Computed values

According to MACE-MPA-0 (machine-learned potential), CsCl-type nickel monoaluminide (+2.4% uniaxial deformation along [001]) has an average volume per atom of 12.0 Å^3/atom. Experimentally, unstrained NiAl (Pm-3m) has a volume of 11.96 Å³/atom (diffraction). According to LDA, a 2D sheet of SnS (tin(II) sulfide) has a VBM depth below vacuum of 4.65 eV. At the optB88-vdW level, ordered TiSi0.625Ge0.375 (C2/m, #12) ((100) biaxial strain, ε = -3%) (remark: doubtful: the average over energy may be far from the value at the Fermi level itself, and can even change the other way) shows an average DOS within approximately ±0.4 eV of the Fermi level of 0.560 states/eV per atom. At the mBJ level, zinc silicate phase II ((001) biaxial strain, ε = -0.75%) (remark: doubtful) shows a harmonic mean of the directional hole effective masses of 3.594 mₑ. According to revPBE, Sn2CO6 (C222, #21) has a theoretical smallest direct gap of 1.601 eV. At the r²SCAN level, Ti (titanium) (I4/mmm, #139) shows an average DOS within approximately ±0.4 eV of the Fermi level of 1.765 states/eV per atom. At the PBE+U level, Fe2CrSi2O8 (P-1, #2) shows a lattice constant a of 4.799 Å, a b of 5.959 Å and a lattice parameter c of 10.39 Å. At the GGA-PBEsol level, hexagonal Gd2O3 (P-3m1) (+0.5% biaxial strain in the (0001) plane) shows a maximum local spin moment of 6.778 μB, a total energy per atom referenced to zero strain of 0.507 meV per atom and an average of the two in-plane principal stresses (tension taken as positive) of 1.336 GPa. At the Stillinger-Weber (force field) level, Cd2HgS3 (cadmium mercury sulfide) (I-4m2, #119) ((001) biaxial strain, ε = +2%) shows a total energy per atom referenced to zero strain of 6.353 meV per atom and an average of the two in-plane principal stresses (tension taken as positive) of 1.995 GPa. According to GFN1-xTB (tight binding), NbWS2Se2 (Cm, #8) has an average volume per atom of 16.8 Å^3/atom. According to GGA-PBE, half-Heusler MgCuSb (F-43m, #216) has a C44 of 43.89 GPa, a ν_VRH of 0.272, a longitudinal acoustic velocity (polycrystalline average) of 4.492 km s⁻¹, a shear sound speed (polycrystalline) of 2.516 km s⁻¹ and a θD from elastic constants of 305.3 K. According to r²SCAN, Hf2VPtSi4 (Pm) (+1% uniaxial strain along [100]) has an average DOS within approximately ±0.2 eV of the Fermi level of 0.486 states/eV per atom, a total energy per atom referenced to zero strain of 0.649 meV per atom and a uniaxial stress (tension positive) of 1.368 GPa. At the PBE+D3(BJ) level, Tl3Ga3Se5Te (Cm, #8) shows a ρ_calc of 6.541 g/cm³, a mean distance to the closest neighbouring atom of 2.531 Å, a lattice constant a of 20.05 Å, a b of 3.992 Å, a lattice parameter c of 9.423 Å and a conventional unit cell angle β of 115.1 deg. At the BLYP level, fluorite-type stannic oxide shows an average volume per atom of 12.1 Å^3/atom. When SnO2 (P42/mnm) is measured, the volume is 11.92 Å³/atom (diffraction). At the GGA-PBE level, Al2O3 (aluminum oxide) (R-3, #148) shows an average volume per atom of 9.2 Å^3/atom. Experiment gives Al2O3 (R-3c) a volume of 8.47 Å³/atom (diffraction). According to PET-OMat-S+D3(BJ) (machine-learned potential), ordered LiTa0.5Nb0.5O3 (R3, #146) ((0001) biaxial strain, ε = -1%) has a total energy per atom referenced to zero strain of 2.254 meV per atom and an average of the two in-plane principal stresses (tension taken as positive) of -3.197 GPa. According to HSE, BaPbTi2O6 (barium lead titanium oxide) (Pmm2, #25) has a theoretical smallest direct gap of 3.966 eV. According to LDA, Ta3Nb4N7 (C2/m) has an average volume per atom of 10.4 Å^3/atom. According to PET-MAD-S 1.6 (machine-learned potential), intermetallic AuInSn3 (Cc, #9) has a bulk modulus B0 of 55 GPa. At the GGA-PBE level, In3ScAl2N6 (indium scandium aluminum nitride) (P31m, #157) (-2.4% uniaxial deformation along [11-20]) shows a total energy per atom referenced to zero strain of 4.336 meV per atom and a uniaxial stress (tension positive) of -4.081 GPa. According to r²SCAN, intermetallic Fe3Sn (P63/mmc, #194) (spin-unpolarized) has an average DOS within approximately ±0.2 eV of the Fermi level of 2.889 states/eV per atom. At the SevenNet-l3i5 (machine-learned potential) level, YNbO4 (yttrium niobate) (P21/c, #14) shows a lowest zone-center optical phonon frequency (negative if imaginary) of -159.9 1/cm. At the GGA-PBE level, Na3CuI4 (sodium copper iodide) (R-3m, #166) shows an effective mass of electrons of 0.26 mₑ. At the GGA-PBE level, Pb2HfRuO6 (lead hafnium ruthenium oxide) (I4/m, #87) ((110) biaxial strain, ε = -2.4%) shows an average DOS within approximately ±0.2 eV of the Fermi level of 0.285 states/eV per atom, an electron spin polarization in an energy window around EF of -88.30 % and a maximum local spin moment of 1.400 μB.